Computed values

Zr₂Zn₃Al₃ (space group Pmmm, orthorhombic), +1.5% biaxial strain in the (100) plane | DFT (r2SCAN) | length of lattice vector a: 4.015 Å | cell length b: 4.138 Å | c-axis lattice parameter: 8.165 Å | theoretical density: 5.625 g/cm^3 | avg. NN distance r_NN: 2.857 Å | minimum first-shell distance around Zn: 2.850 Å
C₉H₉NO₂ (space group P1̄, triclinic), +2.4% biaxial strain in the (001) plane | HSE06+D3 | length of lattice vector a: 7.473 Å | cell length b: 8.317 Å | c-axis lattice parameter: 8.148 Å | theoretical density: 1.402 g/cm^3 | avg. NN distance r_NN: 1.132 Å | minimum first-shell distance around N: 1.010 Å
ordered MoTe₁.₂₅S₀.₇₅ (space group Cm, monoclinic) | r2SCAN+rVV10 | length of lattice vector a: 28.08 Å | cell length b: 3.395 Å | c-axis lattice parameter: 5.838 Å | theoretical density: 6.749 g/cm^3 | avg. NN distance r_NN: 2.534 Å | lattice parameter β (conventional cell): 98.70 degrees
Al₆Ge₅ (space group R3̄c, rhombohedral) | DFT (r2SCAN) | length of lattice vector a: 11.45 Å | c-axis lattice parameter: 11.65 Å | theoretical density: 3.954 g/cm^3 | avg. NN distance r_NN: 2.508 Å
Ca₂CdPBi (space group Cmc2₁, orthorhombic), -1.5% uniaxial strain along [100] | hybrid DFT (HSE06) | length of lattice vector a: 4.362 Å | cell length b: 17.64 Å | c-axis lattice parameter: 7.022 Å | theoretical density: 5.315 g/cm^3 | avg. NN distance r_NN: 2.859 Å | minimum first-shell distance around Cd: 2.678 Å
C₆H₄Br₂O₂Se (space group Pc, monoclinic) | HSE06+D3 | length of lattice vector a: 4.122 Å | cell length b: 11.36 Å | c-axis lattice parameter: 9.943 Å | theoretical density: 2.633 g/cm^3 | avg. NN distance r_NN: 1.349 Å | lattice parameter β (conventional cell): 109.9 degrees; vs experiment: a = 4.015, b = 11.236 Å (120 K, X-ray diffraction, on the paper's own axes)
C₇H₆FN₃O₄S₂ (space group P1, triclinic), +1.2% biaxial strain in the (001) plane | HSE06+D3 | length of lattice vector a: 4.916 Å | cell length b: 6.290 Å | c-axis lattice parameter: 8.816 Å | theoretical density: 1.792 g/cm^3 | avg. NN distance r_NN: 1.228 Å | minimum first-shell distance around N: 1.015 Å
GdCoPb₅ (space group P4/mmm, tetragonal) | DFT-PBEsol | length of lattice vector a: 4.737 Å | c-axis lattice parameter: 7.925 Å | theoretical density: 11.69 g/cm^3 | avg. NN distance r_NN: 2.976 Å | minimum first-shell distance around Gd: 3.350 Å | longest center-to-vertex distance in the Gd coordination polyhedron: 3.386 Å
Ir₃PtCu (space group R3m, rhombohedral), at 2.5 GPa | DFT-PBEsol | length of lattice vector a: 2.705 Å | c-axis lattice parameter: 32.51 Å | theoretical density: 20.19 g/cm^3 | avg. NN distance r_NN: 2.635 Å
ordered Sn₂CTe₀.₅Se₀.₅ (space group P6̄m2, hexagonal), at 6 GPa | DFT (r2SCAN) | length of lattice vector a: 3.659 Å | c-axis lattice parameter: 13.17 Å | theoretical density: 7.672 g/cm^3 | avg. NN distance r_NN: 2.577 Å | minimum first-shell distance around C: 2.457 Å | longest center-to-vertex distance in the C coordination polyhedron: 2.457 Å
Pb4SnSe2Te3 (space group R-3m), +2.25% biaxial strain in the (0001) plane | hybrid DFT (HSE06) | length of lattice vector a: 4.585 Å | c-axis lattice parameter: 53.70 Å | theoretical density: 7.582 g/cm^3 | avg. NN distance r_NN: 3.179 Å | minimum first-shell distance around Sn: 3.089 Å | longest center-to-vertex distance in the Sn coordination polyhedron: 3.089 Å
MgPb₃SnTe₅ (space group R3m, rhombohedral), R3m order with 29% unlike pairs | DFT (r2SCAN) | length of lattice vector a: 4.511 Å | c-axis lattice parameter: 55.59 Å | theoretical density: 7.133 g/cm^3 | avg. NN distance r_NN: 3.164 Å
Cr2B (space group I4/mcm), +2% biaxial strain in the (001) plane | DFT (r2SCAN) | length of lattice vector a: 5.211 Å | c-axis lattice parameter: 4.180 Å | theoretical density: 6.718 g/cm^3 | avg. NN distance r_NN: 2.166 Å | minimum first-shell distance around B: 2.090 Å | longest center-to-vertex distance in the B coordination polyhedron: 2.205 Å; vs experiment: unstrained Cr2B (CuAl2 type, I4/mcm): a = 5.18, c = 4.32 Å; unstrained Cr2B (tetragonal, I4/mcm): density = 6.53 g/cm³
Mg₂PdAl (space group P4/mmm, tetragonal) | DFT (r2SCAN) | length of lattice vector a: 4.056 Å | c-axis lattice parameter: 4.087 Å | theoretical density: 4.495 g/cm^3 | avg. NN distance r_NN: 2.868 Å | minimum first-shell distance around Pd: 2.868 Å | longest center-to-vertex distance in the Pd coordination polyhedron: 2.879 Å
V₅B₂C₂ (space group P6₃/mmc, hexagonal) | DFT-PBE | length of lattice vector a: 3.079 Å | c-axis lattice parameter: 22.17 Å
FeAlSn (space group I4mm, tetragonal), +2.25% biaxial strain in the (001) plane | DFT-PBEsol | length of lattice vector a: 3.350 Å | c-axis lattice parameter: 8.292 Å | theoretical density: 7.191 g/cm^3 | avg. NN distance r_NN: 2.629 Å | minimum first-shell distance around Fe: 2.661 Å | longest center-to-vertex distance in the Fe coordination polyhedron: 3.350 Å
In₅BAs₆ (space group Pm, monoclinic), +2% biaxial strain in the (001) plane | DFT (r2SCAN) | length of lattice vector a: 7.391 Å | cell length b: 4.253 Å | c-axis lattice parameter: 10.12 Å | theoretical density: 5.399 g/cm^3 | avg. NN distance r_NN: 2.473 Å | minimum first-shell distance around In: 2.598 Å
trizinc dinitride (space group Fmmm, orthorhombic), -2.4% uniaxial strain along [001] | DFT (r2SCAN) | length of lattice vector a: 4.393 Å | cell length b: 4.404 Å | c-axis lattice parameter: 11.92 Å | theoretical density: 6.454 g/cm^3 | avg. NN distance r_NN: 1.923 Å | minimum first-shell distance around Zn: 1.816 Å; vs experiment: unstrained Zn3N2 (cubic, Ia-3): density = 6.22 g/cm³ (298 K)
Zr₂OsCo (space group R3̄m, rhombohedral) | DFT-PBEsol (remark: not the ground state) | length of lattice vector a: 4.537 Å | c-axis lattice parameter: 11.10 Å | theoretical density: 10.87 g/cm^3 | avg. NN distance r_NN: 2.772 Å | minimum first-shell distance around Os: 2.777 Å | longest center-to-vertex distance in the Os coordination polyhedron: 2.778 Å
Ga₄NP₂As (space group Pm, monoclinic) | DFT-PBEsol | length of lattice vector a: 6.081 Å | cell length b: 3.705 Å | c-axis lattice parameter: 6.450 Å | theoretical density: 4.910 g/cm^3 | avg. NN distance r_NN: 2.172 Å | lattice parameter β (conventional cell): 90.44 degrees
VWMoMn (space group P4₂/mmc, tetragonal), -1% uniaxial strain along [001] | DFT (r2SCAN) | length of lattice vector a: 4.289 Å | c-axis lattice parameter: 6.002 Å | theoretical density: 11.60 g/cm^3 | avg. NN distance r_NN: 2.617 Å | minimum first-shell distance around Mn: 2.617 Å | longest center-to-vertex distance in the Mn coordination polyhedron: 2.617 Å
W₂MoCo₃ (space group Pmm2, orthorhombic), +2.4% biaxial strain in the (010) plane | DFT (r2SCAN) | length of lattice vector a: 2.735 Å | cell length b: 3.418 Å | c-axis lattice parameter: 8.437 Å | theoretical density: 13.48 g/cm^3 | avg. NN distance r_NN: 2.549 Å | minimum first-shell distance around Mo: 2.616 Å
BeMnS2 (space group I-42d) | DFT (r2SCAN) | length of lattice vector a: 5.293 Å | c-axis lattice parameter: 10.03 Å | theoretical density: 3.027 g/cm^3 | avg. NN distance r_NN: 2.193 Å | minimum first-shell distance around S: 2.125 Å | longest center-to-vertex distance in the S coordination polyhedron: 2.396 Å
Mn₃FePdNi₃ (space group P4mm, tetragonal) | DFT-PBEsol | length of lattice vector a: 2.741 Å | c-axis lattice parameter: 12.99 Å | theoretical density: 8.566 g/cm^3 | avg. NN distance r_NN: 2.504 Å
CaNiSi₂ (space group P6₃/mmc, hexagonal), -1% uniaxial strain along [0001] | DFT (r2SCAN) | length of lattice vector a: 3.861 Å | c-axis lattice parameter: 10.58 Å | theoretical density: 3.765 g/cm^3 | avg. NN distance r_NN: 2.490 Å | minimum first-shell distance around Si: 2.322 Å | longest center-to-vertex distance in the Si coordination polyhedron: 2.581 Å
AsTe (space group Fm3̄m, cubic) | DFT (r2SCAN) | length of lattice vector a: 5.903 Å | theoretical density: 6.538 g/cm^3 | avg. NN distance r_NN: 2.952 Å | minimum first-shell distance around As: 2.952 Å | longest center-to-vertex distance in the As coordination polyhedron: 2.952 Å
LaCuAg₃Si₂ (space group Amm2, orthorhombic), -1.5% biaxial strain in the (001) plane | DFT (r2SCAN) | length of lattice vector a: 4.138 Å | cell length b: 4.251 Å | c-axis lattice parameter: 14.34 Å | theoretical density: 7.668 g/cm^3 | avg. NN distance r_NN: 2.583 Å | minimum first-shell distance around Ag: 2.520 Å
Ga₂AlAs₃ (space group Cmc2₁, orthorhombic), -0.5% uniaxial strain along [100] | hybrid DFT (HSE06) | length of lattice vector a: 3.985 Å | cell length b: 20.82 Å | c-axis lattice parameter: 6.592 Å | theoretical density: 4.751 g/cm^3 | avg. NN distance r_NN: 2.450 Å | minimum first-shell distance around As: 2.447 Å
germanium disulphide (space group I4̄2d, tetragonal), +3% uniaxial strain along [001] | hybrid DFT (HSE06) | length of lattice vector a: 5.641 Å | c-axis lattice parameter: 9.281 Å | theoretical density: 3.075 g/cm^3 | avg. NN distance r_NN: 2.228 Å | minimum first-shell distance around S: 2.228 Å | longest center-to-vertex distance in the S coordination polyhedron: 2.228 Å; vs experiment: unstrained GeS2 (I-42d): a = 5.48, c = 9.143 Å (diffraction); unstrained GeS2 (orthorhombic, Fdd2): density = 2.94 g/cm³ (287 K)
MgCdZn2O4 (space group R3m), +2% uniaxial strain along [0001] | DFT (r2SCAN) | length of lattice vector a: 3.271 Å | c-axis lattice parameter: 33.59 Å | theoretical density: 5.305 g/cm^3 | avg. NN distance r_NN: 1.996 Å | minimum first-shell distance around Mg: 1.975 Å | longest center-to-vertex distance in the Mg coordination polyhedron: 1.992 Å
VPtS3Se (space group P3m1), no spin | r2SCAN+D3(BJ) | length of lattice vector a: 3.420 Å | c-axis lattice parameter: 11.26 Å | theoretical density: 6.134 g/cm^3 | avg. NN distance r_NN: 2.391 Å
Cd₂GeSe₄ (space group C2, monoclinic) | DFT (r2SCAN) | length of lattice vector a: 8.137 Å | cell length b: 11.50 Å | c-axis lattice parameter: 5.754 Å | theoretical density: 5.350 g/cm^3 | avg. NN distance r_NN: 2.463 Å